First-principles data

compound & space group & case & experiment & method & remark & result \\
\hline
ZrGaSe & No. 129 & (100) facet, film thickness 7.3 Å & - & v2-sregTM & - & computed VBM–CBM gap 0.00 eV \\
SrCoRuGe$_2$ & No. 119 & Co-site Ir (IrCo), 1/5 substitution & - & GAM & - & density of states within about 0.4 eV of the Fermi energy 0.529 states/eV per atom \\
Ag2In2Sn & P4/mbm & (101) surface, 6.1 Å film & - & r2SCAN+SOC & - & computed VBM–CBM gap 0.00 eV \\
MgPt5Pd2 & I4/mmm & - & - & SevenNet-0 (machine-learned potential) & - & bulk modulus B$_0$ 185 GPa \\
Cu$_2$CdGeSeTe$_3$ & No. 8 & (010) facet, film thickness 8.5 Å & - & hybrid DFT (HSE06) & - & E$_{vac}$ − E$_{CBM}$ 4.02 eV \\
TiSiSb & No. 129 & (100) facet, film thickness 10.8 Å & - & DFT-PBEsol & - & workfunction 4.31 eV \\
ordered Ga$_{0.4}$Al$_{0.6}$N & No. 12 & - & Ga0.4Al0.6N (alloy, P63mc): band gap = 5.0 eV (film, 10 K, band-edge photoluminescence peak) & DFT (r2SCAN) & - & computed max. energy gap near E$_F$ 3.214 eV; computed HOMO-LUMO gap 3.214 eV \\
Nb$_2$AgAuIn$_2$ & No. 38 & - & - & DFT (r2SCAN) & - & mean atomic volume 18.8 A^3/atom \\
Y$_2$Ni$_2$Te & No. 187 & - & - & DFT (r2SCAN) & - & density of states within about 0.4 eV of the Fermi energy 0.828 states/eV per atom \\
Ti6RhCu & I4/mmm & (100) surface, 4.3 Å film & - & HISS & - & density of states within about 0.2 eV of the Fermi energy 0.709 states/eV per atom \\
LiZrSe2 & P-3m1 & - & - & DFT (r2SCAN) & - & mean atomic volume 20.2 A^3/atom \\
TiNiAl2 & P4/mmm & neutral Ti-on-Ni antisite, 32-atom cell, from the pure elements & - & MACE-MPA-0 (machine-learned potential) & - & defect formation enthalpy ΔH$_f$ 1.80 eV \\
KTiS$_2$ & No. 160 & - & - & hybrid DFT (HSE06) & - & density of states within about 0.2 eV of the Fermi energy 0.568 states/eV per atom; mean Fermi velocity ⟨v$_F$⟩ 3.597 10⁵ m/s \\
BaPdAg$_2$ & No. 166 & (11$\bar{2}$0) facet, film thickness 4.6 Å & - & DFT (r2SCAN) & - & density of states within about 0.2 eV of the Fermi energy 0.429 states/eV per atom \\
CuTi2Te4 & I41/amd & In substituting for Cu, 1 in 4 & - & DFT-PBEsol & - & density of states within about 0.4 eV of the Fermi energy 0.702 states/eV per atom; DOS spin polarization near E$_F$ 33.77 %; total spin magnetic moment of the cell 4.059 Bohr magnetons; largest local spin magnetic moment μ$_{spin}$ 0.485 Bohr magnetons \\
ordered Ga$_{0.25}$Al$_{0.75}$P$_{0.5}$As$_{0.5}$ & No. 115 & neutral Al antisite on the As site (AlAs), 32 atoms per supercell, pure elements as reference & - & DFT-PBEsol & doubtful & defect formation enthalpy ΔH$_f$ 3.49 eV \\